Within DFT (PBEsol), TiHf3O8 (Cmmm, #65) (remark: doubtful) is found to have a hole mass (harmonic mean over directions) of 0.659 m_e.
Within BLYP, SnSi2O6 (C222, #21) (remark: doubtful) is found to have a hole mass (harmonic mean over directions) of 1.792 m_e.
cubic CsPbBr3 (Pm-3m) (+3% uniaxial strain along [110]) was studied in r2SCAN meta-GGA, where its hole mass (harmonic mean over directions) equals 0.180 m_e, its energy relative to the unstrained cell equals 1.841 meV/atom and its uniaxial stress, positive in tension equals 0.499 GPa. As measured, unstrained CsPbBr3 (Pnma) has a hole mass of 0.24 m_e (single crystal, angle-resolved photoelectron spectroscopy).
GeSi2 (Cm) was studied in vdW-DF-cx, where its hole mass (harmonic mean over directions) equals 0.185 m_e.
Pb2ZrSnO6 (R3m) was studied in DFT-LDA, where its hole mass (harmonic mean over directions) equals 0.813 m_e and its energy relative to the Pmm2 structure equals -22.65 meV/atom.
Ti3ZrO8 (P2, #3) was studied in r2SCAN meta-GGA, where its hole mass (harmonic mean over directions) equals 2.171 m_e.
Within DFT (PBE), Al8P3As5 (Cm, #8) (Cm order with 46% unlike pairs) is found to have a hole mass (harmonic mean over directions) of 0.269 m_e.
Within DFT (PBEsol), 27R-silicon carbide (+0.5% biaxial strain in the (0001) plane) is found to have a hole mass (harmonic mean over directions) of 0.620 m_e, an energy relative to the unstrained cell of 0.930 meV/atom and a mean in-plane stress, positive in tension of 2.926 GPa. As measured, unstrained SiC (α, hexagonal, P63mc) has a hole mass of 1 m_e.
Al4PAs2Sb (Cm, #8) was studied in optB86b-vdW, where its hole mass (harmonic mean over directions) equals 0.240 m_e.
Within r2SCAN+rVV10, Hf3ZrSe8 (C2/m) (-2% biaxial strain in the (100) plane) is found to have a hole mass (harmonic mean over directions) of 0.256 m_e.
cubic TiSnO3 (on the lattice of PbTiO3) was studied in r2SCAN meta-GGA, where its hole mass (harmonic mean over directions) equals 0.377 m_e.
Within DFT-LDA, CaSeS (Cc, #9) (remark: doubtful) is found to have a hole mass (harmonic mean over directions) of 0.966 m_e.
elpasolite-type InAgCs2F6 was studied in r2SCAN+D3(BJ)+SOC (remark: doubtful), where its hole mass (harmonic mean over directions) equals 2.233 m_e.
Within LDA+U, TiZrSr2O6 (Amm2, #38) (at 2 GPa) is found to have a hole mass (harmonic mean over directions) of 1.681 m_e.
LiNaAs2Se4 (Cm, #8) was studied in DFT (PBEsol), where its hole mass (harmonic mean over directions) equals 0.432 m_e.
PbHfLaNaO6 (F-43m, #216) was studied in LAK (remark: doubtful), where its hole mass (harmonic mean over directions) equals 1.498 m_e.